PET-OMat-S (machine-learned potential) gives orthorhombic CrVO4 in Cmcm (remark: not the ground state) a volume of 12.3 Å³ per atom. As measured, it has a volume of 11.38 Å³/atom (diffraction).
PET-MAD-S 1.6 (machine-learned potential) predicts that Al2As3Ga in P3m1 has a volume of 22.9 Å³ per atom.
r2SCAN gives dicalcium ruthenate in Cmce (ε_biax = +1% in the (001) plane) a volume of 12.6 Å³ per atom. Experimentally, unstrained Ca2RuO4 (Pbca) has a volume of 12.69 Å³/atom (diffraction).
r2SCAN predicts that BN in F-43m (-2% biaxial strain in the (001) plane) has a volume of 5.7 Å³ per atom. When unstrained BN (F-43m) is measured, the volume is 5.91 Å³/atom (diffraction).
PBEsol gives AlGa6InN8 in P-42m (ε_biax = +2.4% in the (001) plane) a volume of 12.3 Å³ per atom.
PBE predicts that AlCr4CuS8 in F-43m (12 GPa) has a volume of 15.9 Å³ per atom.
PET-MAD-S 1.6 (machine-learned potential) gives HfTiSe4 in Cmmm a volume of 24.2 Å³ per atom.
WC predicts that elemental silicon has a volume of 20.1 Å³ per atom. Experimentally, it has a volume of 20.02 Å³/atom (diffraction).
PET-MAD-S 1.6 (machine-learned potential) predicts that ordered CdS0.8Se0.2 in Immm has a volume of 20.7 Å³ per atom.
PET-OMat-S (machine-learned potential) gives Au3Co3Sn2 in P-6m2 (ε_biax = +1.5% in the (0001) plane) a volume of 16.6 Å³ per atom.
PBE gives Ga3PAs2 in Cm (-1% uniaxial strain along [010]) a volume of 22.6 Å³ per atom.
r²SCAN+D3(BJ) gives CuPt-ordered InGaAs2 in R3m (+4.5% biaxial strain in the (0001) plane) a volume of 27.0 Å³ per atom.